First-principles data

| Compound | Space group | System | Functional | Remark | Result | experimental value |
|---|---|---|---|---|---|---|
| CrMoN₂ | No. 187 | with the lattice vectors of TiMoN₂ | rSCAN | - | density of states within about 0.2 eV of the Fermi energy 0.507 states/eV per atom; mean carrier speed at the Fermi energy 2.713 10⁵ m/s; spin polarization P close to the Fermi level 48.46 %; maximum site-projected spin moment 3.161 μ_B | - |
| AlB2-type zirconium diboride | - | - | rSCAN | - | density of states within about 0.2 eV of the Fermi energy 0.100 states/eV per atom | - |
| NiAs-type zirconium monotelluride | - | - | revPBE | - | density of states within about 0.2 eV of the Fermi energy 0.398 states/eV per atom | - |
| 1T-WS2 | P-3m1 | - | DFT (PBE) | - | density of states within about 0.2 eV of the Fermi energy 0.397 states/eV per atom; mean carrier speed at the Fermi energy 4.341 10⁵ m/s | - |
| HfZrNb2N4 | Pmm2 | +2% biaxial strain in the (001) plane | DFT-LDA | - | density of states within about 0.2 eV of the Fermi energy 0.436 states/eV per atom | - |
| Ru2PtNi | P2/m | at 6 GPa | rev-vdW-DF2 | - | density of states within about 0.2 eV of the Fermi energy 1.492 states/eV per atom; mean carrier speed at the Fermi energy 3.116 10⁵ m/s | - |
| HfWO₄ | No. 123 | -1.5% [001] uniaxial strain | DFT (PBEsol) | - | density of states within about 0.2 eV of the Fermi energy 0.612 states/eV per atom; strain energy Es 3.863 meV/atom; uniaxial normal stress (compression negative) -8.067 GPa | - |
| CuS | P42/mmc | +1.6% uniaxial strain along [100] | WC | - | density of states within about 0.2 eV of the Fermi energy 0.378 states/eV per atom; mean carrier speed at the Fermi energy 6.438 10⁵ m/s | - |
| SrZn₂Sb₂ | No. 164 | - | AM05 | - | density of states within about 0.2 eV of the Fermi energy 0.033 states/eV per atom | - |
| orthorhombic nickel germanide | No. 62 | - | DFT-LDA | - | density of states within about 0.2 eV of the Fermi energy 0.266 states/eV per atom | - |
| SrNbO3 | Pm-3m | on the lattice of SrFeO3 | DFT (PBE) | doubtful | density of states within about 0.2 eV of the Fermi energy 0.200 states/eV per atom | - |
| copper thiophosphate | No. 6 | (001) plane strained biaxially by +1.6% | DFT (PBEsol) | - | density of states within about 0.2 eV of the Fermi energy 0.402 states/eV per atom; strain energy Es 4.179 meV/atom | - |
| ordered MoSe₀.₅Te₁.₅ | - | isolated sheet, biaxially strained in plane by +3% | DFT-LDA | - | density of states within about 0.2 eV of the Fermi energy 0.294 states/eV per atom; strain energy Es 20.70 meV/atom; average in-plane stress (tensile positive) 6.032 N/m | - |
| Ta4VN5 | P-6m2 | -0.8% biaxial strain in the (0001) plane | SCAN | - | density of states within about 0.2 eV of the Fermi energy 0.047 states/eV per atom; strain energy Es 3.729 meV/atom; average in-plane stress (σxx + σyy)/2 (tensile > 0) -6.799 GPa | - |
| PbVO3 | Pm-3m | on the lattice of PbSbO3 | SCAN | - | density of states within about 0.2 eV of the Fermi energy 0.438 states/eV per atom; spin polarization P close to the Fermi level 100 %; maximum site-projected spin moment 1.210 μ_B | - |
| Co₃Ni₃PdZn | No. 99 | - | DFT (PBEsol) | - | density of states within about 0.2 eV of the Fermi energy 1.202 states/eV per atom; spin polarization P close to the Fermi level -71.31 %; maximum site-projected spin moment 1.724 μ_B | - |
| IrCo₂Si₆ | No. 164 | - | DFT-LDA | - | density of states within about 0.2 eV of the Fermi energy 0.332 states/eV per atom | - |
| SnSSe | P63mc | - | LDA+SOC | - | density of states within about 0.2 eV of the Fermi energy 0.374 states/eV per atom | - |
| NaLaRu₂O₆ | No. 38 | (001) plane strained biaxially by +2% | DFT (PBEsol) | - | density of states within about 0.2 eV of the Fermi energy 0.624 states/eV per atom; spin polarization P close to the Fermi level -6.47 %; maximum site-projected spin moment 0.323 μ_B | - |
| L10 NiFe | No. 123 | P4/mmm before relaxation | DFT (PBEsol) | - | density of states within about 0.2 eV of the Fermi energy 0.636 states/eV per atom; mean carrier speed at the Fermi energy 4.565 10⁵ m/s; spin polarization P close to the Fermi level -31.71 %; maximum site-projected spin moment 2.533 μ_B | NiFe (alloy, Fm-3m): ordered moment = 2.6 μB (for Fe, neutron diffuse scattering) |
| B2 MnRh | - | - | MS2 | - | density of states within about 0.2 eV of the Fermi energy 0.692 states/eV per atom; mean carrier speed at the Fermi energy 4.439 10⁵ m/s; spin polarization P close to the Fermi level 77.77 %; maximum site-projected spin moment 3.521 μ_B | MnRh (tetragonal CuAu (L1_0) type, P4/mmm): ordered moment = 2.3 μB (for Mn, 77 K, neutron diffraction) |
| SrMnCoAs₂ | No. 119 | (001) plane strained biaxially by +1.6% | RPBE | - | density of states within about 0.2 eV of the Fermi energy 0.560 states/eV per atom | - |
| TaMoN₂ | No. 187 | - | revTPSS | - | density of states within about 0.2 eV of the Fermi energy 0.456 states/eV per atom; mean carrier speed at the Fermi energy 4.757 10⁵ m/s | - |
| fcc titanium | - | at p = 2 GPa | AM05 | - | density of states within about 0.2 eV of the Fermi energy 1.689 states/eV per atom; mean carrier speed at the Fermi energy 3.440 10⁵ m/s | - |
| Ti2NbN3 | P-3m1 | - | DFT (PBEsol) | - | density of states within about 0.2 eV of the Fermi energy 0.454 states/eV per atom | - |
| Au₄NCl | No. 119 | - | WC | - | density of states within about 0.2 eV of the Fermi energy 0.236 states/eV per atom | - |
| ZrTiSi2 | Pmmm | at 12 GPa | LAK | - | density of states within about 0.2 eV of the Fermi energy 0.419 states/eV per atom; mean carrier speed at the Fermi energy 5.857 10⁵ m/s | - |
| Li2FeTe2 | P-4m2 | +1% biaxial strain in the (001) plane, other dimensions held | DFT-LDA | not the ground state | density of states within about 0.2 eV of the Fermi energy 0.978 states/eV per atom; spin polarization P close to the Fermi level -98.90 %; maximum site-projected spin moment 3.167 μ_B | - |
| CoNiGeSi | No. 99 | (100) plane strained biaxially by -1.5% | DFT (PBEsol) | - | density of states within about 0.2 eV of the Fermi energy 0.516 states/eV per atom; mean carrier speed at the Fermi energy 3.257 10⁵ m/s; strain energy Es 2.685 meV/atom; average in-plane stress (σxx + σyy)/2 (tensile > 0) -2.343 GPa | - |
| NiCu₂Al | No. 166 | +0.75% [0001] uniaxial strain | DFT-LDA | - | density of states within about 0.2 eV of the Fermi energy 0.604 states/eV per atom; mean carrier speed at the Fermi energy 4.434 10⁵ m/s | - |
| HfTi2C3 | P-3m1 | - | revTPSS | - | density of states within about 0.2 eV of the Fermi energy 0.146 states/eV per atom | - |
| La₂RuAlO₆ | No. 123 | - | RPBE | - | density of states within about 0.2 eV of the Fermi energy 0.297 states/eV per atom; spin polarization P close to the Fermi level -24.15 % | - |